According to rev-vdW-DF2, In₂Sb₂Te₅ (space group P3̄m1, #164) has an energy of formation of -0.15 eV/atom. At the r2SCAN meta-GGA level, orthorhombic MnNiSi shows a density of 6.55 g/cm³, an energy above competing phases of -71 meV/atom, a cohesive energy of 4.70 eV/atom and a states at Fermi level of 0.25 per eV per atom. According to r2SCAN meta-GGA, Sn at infinite dilution in Co₇Ni₂ (space group P3̄1m, #162) has a heat of solution of Sn of 0.60 eV, a heat of solution of Sn at saturation of 1.01 eV and a change of volume by one atom of Sn of 8.6 Å³. Experimentally, Ti2AlC (P63/mmc) has a bulk modulus of 144 GPa (polycrystal, ultrasonic speeds of sound). According to r2SCAN meta-GGA, Ti2AlC MAX phase (space group P63/mmc) has a bulk modulus of 147 GPa. At the r2SCAN meta-GGA level, the (210) surface of TaNb₆Ga (space group Pm3̄, #200) shows a work function of 3.82 eV. At the r2SCAN meta-GGA level, Sr3Au4Si4 (space group Immm) shows a shear modulus of 36 GPa and a Young's modulus of 93 GPa. At the HSE06 hybrid DFT level, Sr4Sb2Te (space group I-42d) shows an energy of formation of -1.43 eV/atom. According to r2SCAN meta-GGA, the (100) surface of MgCdZn₂O₄ (space group Pmn2₁, #31) has a surface energy of 1.18 J/m2. According to r2SCAN meta-GGA, In₂Se₂S (space group I4₁md, #109) has a volume of 34.0 Å³/atom. According to r2SCAN meta-GGA, the (001) surface of Ca₅Au₃ (space group I4/mcm, #140) has a work function of 3.07 eV. According to r2SCAN meta-GGA, Bi₂Cu₅B₄O₁₄ (space group P1̄, #2) has a calculated least direct gap of 1.52 eV. At the an optimally tuned hybrid (PBE-based) level, GaVO₄ (space group I4̄, #82) shows a tuned share of exact exchange at short range of 23.5 % and a spread of the Wannier function that it's tuned on of 1.03 Å².